DFT results

At the PET-MAD, on structures that it relaxed and DFT didn't level, a (021)-oriented ZrNiH3 surface (space group Cmcm) (remark: on (021), with the saddle 0.04 eV below the gas) shows a MLIP activation barrier Ea for H2 dissociation from the gas phase at MLIP-optimized geometries of 0.00 eV. At the HSE06 level, Cs2HfCl6 (space group Fm-3m) shows a computed band gap of 5.54 eV. Experiment gives Cs2HfCl6 (Fm-3m) an optical gap of 5.6 eV (powder, photoluminescence excitation maximum of the intrinsic 375 nm emission). According to r2SCAN, Fe2Co (space group P-3m1) has a mean E_vac for a set of vacancies of 1.96 eV. At the r2SCAN level, Zn3Ge7P6 (space group I-43m) shows a shear modulus of 55 GPa and a modulus of elasticity in tension of 134 GPa. At the r2SCAN level, TiV12N3 (space group P-1) shows a magnetization M of 0.00 μB per atom. At the r2SCAN level, a (211)-oriented Nd2Hf2O7 surface (space group Fd-3m) shows a surface energy σ of 1.98 J m⁻². According to HSE06, Th2TaVN6 (space group P21/c) has a computed direct band gap of 0.51 eV. According to band alignment (HSE06, as a correction to r²SCAN+rVV10), a (001)-oriented K3Mn2H2F5 surface (space group Immm) (against: CdTe) has a ΔEc relative to CdTe (HSE06, most stable surface) of 5.09 eV, a HSE06 valence band offset (hole barrier) from CdTe at the most stable surface of -2.00 eV and a barrier height min(Φe, Φh) from CdTe at the HSE06 level of -2.00 eV. According to r2SCAN, a (104)-oriented LaIr2Ge2 surface (space group I4/mmm) has a surface energy σ of 1.25 J m⁻². According to r2SCAN, Ti2ReRu5Al4 (space group P-3m1) has a D_calc of 8.99 g cm⁻³, a cohesive energy per atom of 5.92 eV/atom and a density of states at the Fermi level of 0.759 per eV per atom. At the r2SCAN level, K2Br (space group P63/mmc) shows a D_calc of 1.78 g cm⁻³, a decomposition energy ΔEd (compound minus competing phases) of 71 meV atom⁻¹, a cohesive energy per atom of 2.26 eV/atom and a density of states at the Fermi level of 0.27 per eV per atom. At the r2SCAN level, Gd3Al4SiO11N (space group F222) (remark: the magnetic order is undecided) shows a magnetization M of 0.00 μB per atom.